Computed values

Compound & Space group & System & Method & Remark & Result & experiment \\
\hline
NaLaTi2O6 & I-42m & - & PBEsol & - & lattice constant a 5.405 angstrom; c lattice constant 7.797 angstrom; density 5.156 g/cm³; average distance from each atom to its closest neighbor 2.055 angstrom; shortest La–neighbor distance in the first coordination shell 2.461 angstrom; longest center-to-vertex distance in the La coordination polyhedron 2.702 angstrom & - \\
trigonal Al6CoRu3 & P3m1 & - & SevenNet-l3i5 (machine-learned potential) & - & atomic volume 15.1 Å³ per atom & - \\
monoclinic SnGeSiN4 & Pm & +1% equibiaxial strain in (001) & PBE & - & computed band gap 1.44 eV & - \\
hexagonal FeLaMg4 & P-62m & - & PBE & - & lattice constant a 10.40 angstrom; c lattice constant 4.474 angstrom & - \\
β-tridymite silica & - & -3% equibiaxial strain in (11-20) & LAK & - & computed band gap 5.44 eV & unstrained SiO2 (quartz, P3121): band gap = 9.0 eV (approximate) \\
Cu2Al2SSe3 & C2 & - & LDA & - & mean distance d_avg of the 4 nearest atoms from the Al site 2.360 angstrom & - \\
orthorhombic ordered Ta0.25Nb0.75Co3 & Pmm2 & uniaxial strain ε = -2.4% along [010] & PBEsol & - & longest center-to-vertex distance in the Ta coordination polyhedron 2.578 angstrom; ⟨ε_⊥⟩ 0.665 % & - \\
orthorhombic Mo2W2NbSi10 & Fmmm & - & PBE & - & density of electronic states g(E) within roughly 0.4 eV on either side of the Fermi level 0.209 states/eV per atom & - \\
rhombohedral ordered CdSe0.5Te0.5 & R3m & -2% equibiaxial strain in (0001) & PBE+D3(BJ) & without LO-TO splitting & highest Γ-point phonon frequency 181 cm^-1 & - \\
SnSi7Ge8 & P-4m2 & - & B3LYP & - & computed smallest direct gap 1.479 eV & - \\
VIr3 & Pm-3m & - & PBEsol & - & atomic volume 13.7 Å³ per atom & volume = 13.83 Å³/atom (diffraction) \\
trigonal ordered GaTe0.25Se0.75 & P3m1 & +1% equibiaxial strain in (0001), other strain components zero & r²SCAN+rVV10 & - & hole eff. mass (directional harmonic avg.) 0.189 m₀ & - \\
ordered W0.5Mo0.5Se2 & - & 2D slab & r2SCAN & - & lowest zone-center optical phonon frequency (negative if imaginary) 103.7 cm^-1 & - \\
monoclinic Ti2Zr2Si3Ge & Pm & - & PBE & - & density of electronic states g(E) within roughly 0.2 eV on either side of the Fermi level 0.363 states/eV per atom & - \\
rhombohedral HgCs4P2 & R-3m & - & LDA & - & electron band mass 0.29 m₀ & - \\
MnFePtCo & P4mm & - & PBEsol & doubtful & ΔH_f -0.07 eV/atom & - \\
rhombohedral FeCo & R-3m & - & PBEsol & - & Fermi-surface average of v_F 2.900 10⁵ m/s; highest spin moment of any atom 2.384 μ_B; total energy with respect to the P2/c structure 56.31 meV/atom & Fe0.5Co0.5 (alloy): ordered moment = 2.9 μB (for Fe, neutron diffraction) \\
monoclinic Ta2F & C2/m & - & PBEsol & doubtful: it relaxed to a cell whose proportions differ from the given one's by over 8% & atomic volume 15.7 Å³ per atom & - \\
orthorhombic Zn3SSe2 & Cmc21 & - & PBE & - & electron band mass 0.12 m₀ & - \\
Ga3AlAs4 & Pmm2 & -1% biaxial strain in the (100) plane & PET-OMAD-S (machine-learned potential) & - & lowest zone-center optical phonon frequency (negative if imaginary) 65.78 cm^-1 & - \\
β-NiMn & - & - & SevenNet-l3i5 (machine-learned potential) & not the ground state & atomic volume 12.4 Å³ per atom & volume = 13.23 Å³/atom (diffraction) \\
Al2PAs & Pm & +1.6% uniaxial strain along [010] & PBE & - & strain energy 1.939 meV/atom; uniaxial stress (+ tensile, − compressive) 1.770 GPa & - \\
rhombohedral PbCdSSe & R3m & -2% equibiaxial strain in (10-10) & HSE06@PBE & - & computed smallest direct gap 1.361 eV & - \\
orthorhombic MoTiSi2 & Pmm2 & - & LDA & - & computed band gap 0.00 eV & - \\